DFT results

With GGA-PBEsol, we obtain for a (001) slab of perovskite YCrO3 (5.2 Å film) (remark: not the ground state) an ionization potential of 4.0 eV.

With HSE06@PBE, we obtain for a 2D sheet of α-PbO (space group P4/nmm, #129) (2 layers) an ionization potential of 5.0 eV.

Calculations on a (110) slab of anatase (TiO2) (6.7 Å film) with HSE yield an ionization potential of 7.5 eV. In experiments on TiO2 (anatase, I41/amd), the ionisation energy is 7.3 eV (valence band maximum relative to vacuum).

With GGA-PBEsol, we obtain for a (10-10) slab of wurtzite ZnO (space group P63mc, #186) (8.5 Å film) an ionization potential of 5.8 eV. In the lab, it shows an ionisation energy of 7.82 eV ((10-10) face).

With HSE03, we obtain for a (110) slab of CsRbFCl (space group P4mm, #99) (6.3 Å film) an ionization potential of 6.6 eV.

Calculations on a (100) slab of t-ZrO2 (5.4 Å film) with GGA-PBE yield an ionization potential of 4.7 eV.

Calculations on the (11-20) surface of In3AlN4 (space group P3m1) (5.1 Å film) with GGA-PBEsol yield an ionization potential of 5.2 eV.

With GGA-PBEsol, we obtain for a (110) slab of β-Y2Si2O7 (space group C2/m, #12) (10.7 Å film) an ionization potential of 6.4 eV.

Calculations on the (010) surface of InAl2P3 (space group Imm2) (11.9 Å film) with r²SCAN yield an ionization potential of 5.8 eV.

With HSE06@PBE, we obtain for the (110) surface of GeSiO4 (space group I41md) (6.5 Å film) an ionization potential of 9.9 eV.

With HSE, we obtain for a (010) slab of PdSeS (space group Pca21, #29) (17.6 Å film) an ionization potential of 4.8 eV.

Calculations on a (110) slab of ordered Ge0.75Si0.25 (space group C2/m, #12) (7.6 Å film, hydrogen-capped) with GGA-PBEsol yield an ionization potential of 4.8 eV.

Calculations on a (11-20) slab of BaSrCuO2Br (space group R3m, #160) (6.1 Å film) with LDA yield an ionization potential of 3.2 eV.

Calculations on a thin film exposing the (11-20) face of AsP (about 9 Å thick) with GGA-PBEsol yield an ionization potential of 5.0 eV.

Calculations on a (11-20) slab of Pb3SSeTe (space group P3m1, #156) (8.7 Å film) with r²SCAN yield an ionization potential of 4.9 eV.

Calculations on a 2D sheet of HfZr3Se4Te4 with HSE yield an ionization potential of 5.0 eV.